Calculated properties

* Co₃Ge₂SiTi₃ [P6̄]: SevenNet-0 (machine-learned potential) G_VRH 49.05 GPa, E_VRH 134.2 GPa, elastic tensor component C11 215.2 GPa, elastic tensor component C12 130.2 GPa, elastic tensor component C13 152.2 GPa, elastic tensor component C33 241.7 GPa
* Zn4S3Se [Pm], +1.5% uniaxial strain along [001]: r2SCAN maximum first-shell S–neighbour separation r_max 2.362 Å, avg. transverse strain εT -0.411 %
* AgLiS [Cmcm]: LDA computed energy gap 1.33 eV
* indium(III) phosphide: HSE06 computed minimum direct energy gap 1.034 eV; vs measured: band gap = 1.34 eV (zinc blende, 300 K)
* GeO₆Si₂ [C2], +2.4% biaxial strain in the (001) plane: HSE06@PBE computed minimum direct energy gap 6.604 eV
* trizinc diantimonide [Pn3̄m], at 4 GPa: r2SCAN V/N 23.2 Å^3/atom
* Li2CoAlF7 [Imma]: PBE+U V/N 11.5 Å^3/atom
* CsGaOSe [Pmm2], at 2 GPa: PBEsol computed energy gap 0.00 eV
* bismuth scandate [R3c]: PBE mass density 7.123 g/cm³, average nearest-neighbor distance 2.115 Å, lattice constant a 5.777 Å, cell parameter along the c axis 14.61 Å, mean distance between the scandium site and the 6 closest atoms 2.142 Å
* S₅TaV [I4mm]: PBE density of states within about 0.2 eV of the Fermi energy 0.574 states/eV per atom
* Sb2Se3 [Pnma], +2% biaxial strain in the (100) plane, other dimensions held: PBE+D3(BJ) (remark: doubtful) CBM effective mass 0.33 m_0; vs measured: unstrained Sb2Se3 (Pnma): electron mass = 2.2 m_e
* NbN [Fm-3m], at 7.5 GPa: PBE V/N 10.6 Å^3/atom; vs measured: NbN (Fm-3m) at ambient pressure: volume = 10.52 Å³/atom (diffraction)
* AlNaSi [P4/nmm], -0.5% biaxial strain in the (110) plane: PET-OMat-S (machine-learned potential) V/N 20.9 Å^3/atom; vs measured: unstrained AlNaSi (P4/nmm): volume = 21.03 Å³/atom (diffraction)
* NaYbS2 [R-3m], on the lattice of NaYbSe2: PBEsol lowest zone-centre optic mode frequency (negative when imaginary) 82.68 cm-1, ε∞ (isotropic average) 5.047, static refractive index n(0) averaged over directions 2.247, birefringence (ne − no) -0.316
* CN₄Si₂ [Aea2], -1.2% biaxial strain in the (001) plane: PBEsol E_strained − E_unstrained 4.983 meV atom⁻¹, mean in-plane stress σ∥ (positive = tensile) -4.561 GPa
* AlGaO₃ [R3c], +1.2% biaxial strain in the (0001) plane: LDA CBM effective mass 0.34 m_0
* rutile iridium dioxide: PBEsol density of states within about 0.2 eV of the Fermi energy 0.496 states/eV per atom
* CdGa₄O₈Zn [C2/m], +0.5% biaxial strain in the (001) plane: PBE+D3(BJ) CBM effective mass 0.18 m_0
* KO₆ScSn₂ [P4/mmm]: PBEsol computed energy gap 1.48 eV
* AsI₂RbSr₂ [P6̄m2]: PET-OMAD-S (machine-learned potential) enthalpy of formation -1.44 eV per atom
* As₂MoNb [Pmm2], +3% biaxial strain in the (010) plane: PBEsol V/N 17.1 Å^3/atom
* FeSi-type ruthenium monosilicide: PET-OMat-S (machine-learned potential) V/N 13.3 Å^3/atom
* PtNi3Si4 [Pmc21]: LAK density of states within about 0.4 eV of the Fermi energy 0.257 states/eV per atom
* HfO₈Ti₃ [Cmmm], -1.5% uniaxial strain along [010]: HSEsol computed energy gap 3.42 eV